Formula & Space group & Theory & Average volume per atom [Å³/atom] & experiment \\
\hline
Y3GeC & Pm-3m & r²SCAN & 22.2 & - \\
K2TeF6 & P-3 & r²SCAN & 16.3 & - \\
RaAcPt2 intermetallic & Pmn2_1 & r²SCAN & 29.8 & - \\
lithium cobalt oxide (LiCo3O5) & Cm & r2SCAN+U & 8.7 & - \\
chalcopyrite zinc germanium diarsenide & - & r²SCAN & 22.5 & volume 22.40 Å³/atom (diffraction) \\
barium cadmium telluride (BaCdTe2) & Cmc2_1 & vdW-DF-cx & 35.7 & - \\
LaNiRhAs2 & P4/nmm & r²SCAN & 18.0 & - \\
Pd2TeSe & R3m & optB86b-vdW & 21.0 & - \\
Ti3O5 & C2/m & r²SCAN & 10.8 & volume 10.93 Å³/atom (diffraction) \\
Tl3BiBr6 & P42/m & r2SCAN+rVV10 & 33.0 & - \\
lanthanum molybdenum boride (LaMo2B6) & Immm & r²SCAN & 10.7 & - \\
B1 Br1 Ge2 O3 & P321 & r2SCAN+rVV10 & 16.5 & - \\
Ag2Te3S & P-3m1 & r2SCAN+rVV10 & 24.3 & - \\
Na3VO4 & P-43m & r²SCAN & 14.7 & - \\
Cl2 Li5 N1 & P-6m2 & r²SCAN & 14.0 & - \\
TiAuGa intermetallic & F-43m & r²SCAN & 18.4 & - \\
sodium palladium bismuth antimonide (Na8PdBi7Sb2) & P4/mmm & r2SCAN+rVV10 & 26.6 & - \\
CuHgSCl & Pmc21 & r2SCAN+D4 & 22.1 & CuHgSCl (Pbam): volume 22.36 Å³/atom (diffraction) \\
Ge1 La3 Se3 Sr1 & Pm-3m & r²SCAN & 29.6 & - \\
cesium gold niobium sulfide (Cs2AuNbS4) & P2_1/m & r2SCAN+rVV10 & 31.5 & - \\
bismuth cadmium hafnium oxide (Bi2CdHfO6) & Pc & HSE06 & 14.6 & - \\
LaOs4Sb12 & Im-3 & r²SCAN & 24.2 & - \\
thallium copper zirconium selenide (Tl2Cu2ZrSe4) & C2/m & r²SCAN & 23.6 & - \\
yttrium scandium technetium silicide (Y2ScTc2Si3) & Cmcm & r²SCAN & 19.0 & - \\